First-principles data

Sc2Rh5ZnB2 (P4/mmm) | DFT-r2SCAN | calculated bandgap: 0.00 eV
Mg4N2S (P2/m) | DFT-r2SCAN | mass density: 2.43 g/cm3 | decomposition energy (negative if stable): 166 meV per atom | cohesive energy Ec: 3.74 eV/atom
VFeNiZn (F-43m) | DFT-r2SCAN | formation energy per atom: -0.09 eV/atom
Li2WS4 (P-42c) | DFT-r2SCAN | formation energy per atom: -0.97 eV/atom
Gd2VO4(AsO4) (I-4m2) | DFT-r2SCAN | Li insertion capacity: 47 mAh/g | average voltage V_ave on Li uptake: 1.06 V | maximum strain on full Li insertion: 1.5 %
HfTaSe (P4/nmm) | r2SCAN+rVV10 | calculated bandgap: 0.00 eV
K2NaOsO6 (Fm-3m) | DFT-PBE | net magnetization: 0.10 μB/atom
CeMgF6 (Fm-3m), metal: Mg | DFT-r2SCAN | cathodic limit vs. Mg: 3.55 V | Q_red (first step, Mg uptake): 77 mAh/g | anodic limit vs. Mg: 5.75 V | gravimetric capacity from magnesium released in the initial oxidation step: 193 mAh/g
CdZnS2 (I-42d) | DFT-r2SCAN | clamped-ion permittivity ε∞ computed with the r2SCAN functional: 5.51
Cs3Au4Ga (Pmmn) | DFT-r2SCAN | mass density: 6.90 g/cm3 | decomposition energy (negative if stable): 112 meV per atom | cohesive energy Ec: 2.59 eV/atom | electronic DOS g(EF): 0.24 per eV per atom
RbBiFe2O5 (P2/c) | r2SCAN+U | mass density: 5.86 g/cm3
V2O3 (P21/m) | r2SCAN+U | calculated bandgap: 0.23 eV; vs experimental value: V2O3 (phase not stated): band gap 0.6 eV (approximate, insulating phase below about 150 K)
BaCaMn2Ge2 (P4/nmm) | DFT-r2SCAN | mass density: 4.94 g/cm3 | decomposition energy (negative if stable): 10 meV per atom | cohesive energy Ec: 3.63 eV/atom | electronic DOS g(EF): 0.08 per eV per atom
EuCoO3 (Pm-3m) | DFT-PBE | shear modulus: 56 GPa | modulus of elasticity: 151 GPa
antifluorite K2PdCl6 | DFT-HSE06 | calculated bandgap: 2.16 eV
anhydrite (CaSO4) | evGW0 | calculated bandgap: 10.12 eV
V3O5 (P-1), transition: Curie | PBE+U linear response | Curie-Weiss temperature from linear response: 171 K | spin-wave bandwidth (linear response): 186 meV | linear-response spin-wave stiffness constant: 68 meV Å²; vs experimental value: V3O5 (C2/c): Curie-Weiss temperature -97 K (fit above the metal-insulator transition)
VCO3 (R-3c) | DFT-PBE | calculated Eg^dir: 1.10 eV
Hf(AsO4)Cl (P-1) | DFT-r2SCAN | mass density: 4.94 g/cm3 | decomposition energy (negative if stable): 28 meV per atom | cohesive energy Ec: 5.37 eV/atom
LaThPSe3 (Pc) | r2SCAN+rVV10 | formation energy per atom: -1.83 eV/atom
CaCd2ZnPo4 (I-42m) | r2SCAN+rVV10 | formation energy per atom: -0.52 eV/atom
S2Cl2 (Fdd2) | r2SCAN+D4 | formation energy per atom: -0.23 eV/atom
NaAgF4 (I4/mcm) | r2SCAN+rVV10 | mass density: 4.46 g/cm3 | decomposition energy (negative if stable): -97 meV per atom | cohesive energy Ec: 3.22 eV/atom; vs experimental value: density 4.23 g/cm³ (KBrF4 type, powder, X-ray density)
KZnP (P63/mmc) | HSEsol | volume: 23.8 Å³ per atom; vs experimental value: volume 24.48 Å³/atom (diffraction)
ZrTi4N5 (C2/m) | DFT-r2SCAN | calculated bandgap: 0.00 eV
La2WH6 (Fm-3m) | r2SCANh | net magnetization: 0.00 μB/atom
TaBeB4 (Cmmm) | DFT-r2SCAN | formation energy per atom: -0.21 eV/atom
ZrAs (Fm-3m) | DFT-PBE | net magnetization: 0.00 μB/atom
CaTaO2N (P-1) | DFT-HSE06 | formation energy per atom: -2.47 eV/atom
YAgSe2 (P212121) | DFT-HSE06 | calculated bandgap: 2.06 eV
Mg2NiF6 (P-31m) | r2SCAN+U | net magnetization: 0.00 μB/atom
NaPtAs (Pnma) | DFT-r2SCAN | mass density: 8.84 g/cm3 | cohesive energy Ec: 3.75 eV/atom | electronic DOS g(EF): 0.38 per eV per atom